Formula	Symmetry	System	experimental value	Functional	Remark	Result
AlAgPtPd	No. 139	-	-	GGA-PBEsol	without LO-TO splitting	maximum zone-center phonon frequency (no LO-TO splitting) 353 cm⁻¹
PdBaH2	No. 166	-	-	BEEF-vdW	-	compression modulus 27 GPa
Zn7S6Te	No. 44	-	-	PBEsol+D3(BJ)	-	reciprocal of the direction-averaged inverse hole effective mass 0.369 m_0
Al4AsSbBi2	No. 10	at 1 GPa	-	GGA-PBEsol	-	V/N 22.7 A^3/atom
SnAuPdSc	No. 216	-	-	PET-MAD-S 1.6 (machine-learned potential)	-	lowest optical-branch frequency at the BZ center (negative for an imaginary mode) 53.88 cm⁻¹
GaAuZr	No. 187	-	-	HSE	-	E_form -0.69 eV per atom
Cs2H2FCl3	No. 42	-2.4% uniaxial strain parallel to [100]	-	AM05	-	V/N 28.7 A^3/atom
ZrW2B2	I4/mmm	-	-	r²SCAN	-	E_form -0.36 eV per atom
GaTi5	No. 65	-	-	GGA-PBEsol	without LO-TO splitting	maximum zone-center phonon frequency (no LO-TO splitting) 258 cm⁻¹
AgCs5O2Te	No. 123	-	-	r²SCAN	-	E_form -1.13 eV per atom
MgPtV6	No. 200	-	-	DFT-LDA	-	V/N 13.3 A^3/atom
Cd3MnSe4	No. 111	-	-	HISS	-	V/N 27.9 A^3/atom
D019 Mg3Y	No. 194	-	-	HSE	-	near-Fermi-level density of states (DOS, window half-width ≈ 0.2 eV) 0.584 states/eV per atom
Ge2AlTaO6	R-3m	-	-	r²SCAN	-	reciprocal of the direction-averaged inverse hole effective mass 0.704 m_0
SnCd2Cs4Si	No. 38	-	-	LC-ωPBE+SOC	-	calculated energy gap 4.16 eV
Ni4Y3La	No. 8	-	-	MACE-MPA-0 (machine-learned potential)	-	compression modulus 71 GPa
SnSi2Ge3	No. 8	+2% equibiaxial strain in (001), other strain components zero	-	HSE	-	calculated direct band gap 0.970 eV; E_strained − E_unstrained 10.16 meV per atom; average of the two in-plane principal stresses (tension taken as positive) 3.293 GPa
CaTlAlS4	Cmcm	-	-	HSE	-	calculated energy gap 1.66 eV
Zn4PdSr	No. 216	-	-	HISS+SOC	-	calculated energy gap 0.00 eV
K2NaCsI4	No. 10	-	-	SevenNet-l3i5 (machine-learned potential)	-	E_form -1.53 eV per atom
GeSi4	No. 119	at 0.5 GPa	-	SCAN	-	V/N 20.4 A^3/atom
CrMgCl6	No. 148	-	-	r²SCAN	-	V/N 21.4 A^3/atom
Fe6Co2NiSi3	Imm2	-	-	GGA-PBEsol	-	E_form -0.40 eV per atom
CaF2 (calcium difluoride)	No. 136	-	CaF2 (Fm-3m): volume = 13.50 Å³/atom (100 K, diffraction)	PET-OMat-S (machine-learned potential)	-	V/N 16.5 A^3/atom